Ba2 Bi2 O2 S3 in C2/m, -2.25% biaxial strain in the (100) plane, other dimensions held | r²SCAN | E_strained − E_unstrained: 8.123 meV/atom | half-trace of the in-plane stress tensor (compression negative): -2.459 GPa
C5 Mo2 Ti1 W2 in P3m1 | PBEsol | bulk modulus B: 349 GPa
Zn2TiGeO6 in R3 | WC (remark: doubtful: it includes the strain energy of another functional's geometry) | formation enthalpy: -2.00 eV per atom
BaMgO2 in Cmcm | PBEsol | bulk modulus B: 94 GPa
Cu3 In2 O6 Sc1 in P-3m1 | HISS | calculated smallest direct gap: 3.789 eV
Cs1 F6 Rb2 Rh1 in Fm-3m | r²SCAN | mean atomic volume: 20.8 Å^3/atom
Al1 Ga2 N3 in I-4m2, +1.6% uniaxial strain along [110] | HSE06 | calculated smallest direct gap: 3.681 eV [measured: Al1 Ga2 N3 (alloy, P63mc): band gap 4.09 eV (film, photoluminescence peak)]
4H-SiC in P63mc, +2.4% uniaxial strain along [11-20] | LDA | calculated band gap: 1.86 eV [measured: unstrained SiC (4H, P63mc): band gap 3.26 eV (indirect)]
Ge5S2Se2Te in R3m | LDA (remark: doubtful: it relaxed to a cell whose proportions differ from the given one's by over 8%) | formation enthalpy: -0.22 eV per atom
ordered Sc₀.₂₅Al₀.₇₅N in Pm | r²SCAN | ⟨ε∞⟩: 4.825 | orientationally averaged refractive index in the long-wavelength limit: 2.197
kesterite Ag₂ZnSnTe₄, +2.25% biaxial strain in the (001) plane | PBEsol | E_strained − E_unstrained: 4.283 meV/atom | half-trace of the in-plane stress tensor (compression negative): 0.968 GPa
HfAgGa2 in P4/mmm | r²SCAN | electron-phonon resistivity at 300 K: 14.1 μΩ·cm
Ga1 Li1 S2 in I-42d | HSE06 | calculated smallest direct gap: 4.196 eV [measured: Ga1 Li1 S2 (orthorhombic Pna21): band gap 4.15 eV (single crystal, optical absorption)]
Mg3Mn2HgS6 in P3m1 | B3PW91 (remark: not the ground state) | magnetization M: 0.83 μB/atom
Co1 Zn1 Zr1 in Cmcm, -1.6% uniaxial strain along [001] | HSE06 | DOS within ~0.2 eV of EF: 0.404 states/eV per atom | E_strained − E_unstrained: 2.180 meV/atom | uniaxial tensile stress (negative in compression): -2.883 GPa
Ba1 Se2 Te1 in P4mm | LDA | DOS within ~0.4 eV of EF: 0.242 states/eV per atom
Mg3 Ru1 Ti2 in P4/mmm | PBEsol | DOS within ~0.2 eV of EF: 1.038 states/eV per atom | modulus of rigidity (Hill average): 34.39 GPa | E_VRH: 89.15 GPa | C11: 165.1 GPa | C12: 30.00 GPa | C13: 57.42 GPa
TaMoIr2 in Cmmm | LDA | mean atomic volume: 14.8 Å^3/atom
K1 Mn1 Te2 in I-4m2 | PET-OMat-S (machine-learned potential) | mean atomic volume: 33.3 Å^3/atom
Cd1 Mg2 Ni3 Zn2 in Immm | HSE06 | mean atomic volume: 14.2 Å^3/atom
ordered Zr₁.₅Ti₁.₅Te₂ in Amm2, +2% uniaxial strain along [100], other dimensions held | rVV10 (remark: doubtful) | DOS within ~0.2 eV of EF: 0.672 states/eV per atom
CsLi3Br4 in Pm-3m | AM05 (remark: doubtful: the cell and its end members may not have kept one structure) | mixing enthalpy with respect to Fm-3m LiBr and Fm-3m CsBr: 277.8 meV/atom
ordered Hf₀.₅Zr₀.₅O₂ in I-4m2, +0.75% biaxial strain in the (001) plane | vdW-DF-C09 | mean atomic volume: 14.2 Å^3/atom
ordered Cd₀.₈Hg₀.₂Se₀.₂Te₀.₈ in I-4 | Stillinger-Weber (force field) | softest optical mode frequency at q = 0 (negative if unstable): 66.13 cm-1
Al2 Se1 Sn1 in I-42d | LDA | formation enthalpy: -0.22 eV per atom
Cd4 Cu1 in I4/mmm | PBEsol | softest optical mode frequency at q = 0 (negative if unstable): 39.79 cm-1
CrAu4 in I4/m | PBEsol (remark: not the ground state) | softest optical mode frequency at q = 0 (negative if unstable): 73.11 cm-1
Ge2 S1 Sn1 Te2 in P3m1 | PET-OMAD-S (machine-learned potential) | mean atomic volume: 25.4 Å^3/atom
Ta2Cu in P21/m | r²SCAN | DOS within ~0.2 eV of EF: 0.893 states/eV per atom
ordered HgSe₀.₂₅Te₀.₇₅ in P3m1, on the lattice of Hg4STe3 | PBEsol | softest optical mode frequency at q = 0 (negative if unstable): 14.58 cm-1
Pt3Ag in P-6m2 | RPA@r2SCAN | formation enthalpy: 0.01 eV per atom
Sn2PtSe6 in P-31m | rev-vdW-DF2 | bulk modulus B: 33 GPa